Calculated properties

1. zabuyelite (Li2CO3) in C2/c, +2.4% biaxial strain in the (001) plane, other dimensions held: HSE06@PBE computed E_g 7.2 eV; vs lab value: unstrained Li2CO3 (C2/c): optical gap = 7.5 eV (roughly, between 7.1 and 7.6 eV by the onset's assumed shape, at 295 K, by reflection electron energy loss spectroscopy)
2. Hf3Bi in P63/mmc, on the lattice of Ti3Bi: HSE06 hybrid DFT computed E_g 0.0 eV
3. monoclinic Sc3InGaN5 in Cm, monoclinic, ε_biax = +2.4% in the (001) plane: DFT (PBE) computed E_g 1.0 eV
4. trigonal YAl2BN4 in P3m1, trigonal: DFT (PBEsol) computed E_g 1.9 eV
5. cubic ZnTe in F-43m, cubic: revPBE computed E_g 1.4 eV; vs lab value: band gap = 2.39 eV (2 K)
6. CuPt-ordered InGaSb2 in R3m, rhombohedral, ε_biax = -2.4% in the (0001) plane: TPSS computed E_g 0.0 eV; vs lab value: unstrained Ga0.5In0.5Sb (alloy, F-43m): band gap = 0.34 eV
7. tetragonal Zr2N2O in I4/mmm, tetragonal, under 1.5 GPa pressure: GW (G0W0 from PBEsol) computed E_g 2.7 eV
8. Mo2S3Se, 2D form, biaxial strain ε_∥ = +0.5%: HSE06 hybrid DFT computed E_g 2.1 eV
9. monoclinic LiScTaS4 in P2/m, monoclinic: DFT (PBEsol) computed E_g 0.0 eV
10. orthorhombic InOBr in Pmmn, orthorhombic, +1.5% uniaxial strain parallel to [010]: GW (G0W0 from PBE) computed E_g 3.4 eV
11. CsP4F13 in I-4, -2.25% uniaxial strain along [001]: HSE06@PBE computed E_g 6.3 eV
12. rhombohedral SnSi4Ge5 in R3m, rhombohedral, ε_biax = -1% in the (0001) plane: DFT (PBEsol) computed E_g 0.0 eV
13. tetragonal CdSnO2 in P4mm, tetragonal: HSE06@PBE computed E_g 1.1 eV
14. monoclinic WReTe4 in P21/m, monoclinic: DFT-LDA computed E_g 0.0 eV
15. orthorhombic GaVO4 in Cmmm, orthorhombic: PW91 computed E_g 0.3 eV
16. tetragonal PbTiO3 in P4mm, tetragonal: HSEsol computed E_g 2.8 eV
17. ilmenite LiNbO3: HSE06@PBE computed E_g 5.9 eV; vs lab value: LiNbO3 (ferroelectric, R3c): optical gap = 3.78 eV (direct, optical absorption)
18. triclinic TiSi2GeO8 in P-1, triclinic: PBE0 computed E_g 4.3 eV
19. orthorhombic AuCu2Sn in Amm2, orthorhombic, ε_biax = -1% in the (001) plane: DFT-LDA computed E_g 0.0 eV
20. rhombohedral Sc2InGa2N5 in R-3m, rhombohedral: DFT (PBE) computed E_g 1.0 eV
21. tetragonal K2Zn6O7 in P42/mnm, tetragonal, ε_biax = -0.8% in the (001) plane: HSE06@PBE computed E_g 2.6 eV
22. rhombohedral TiV2RuO6 in R3, rhombohedral: r2SCAN meta-GGA computed E_g 0.2 eV
23. hexagonal Sc2GaAlO6 in P-6m2, hexagonal, ε_biax = -1.2% in the (0001) plane: r2SCAN meta-GGA computed E_g 3.8 eV
24. LiGaO2 in P63/mmc: WC computed E_g 2.9 eV; vs lab value: LiGaO2 (orthorhombic, Pna21): band gap = 5.6 eV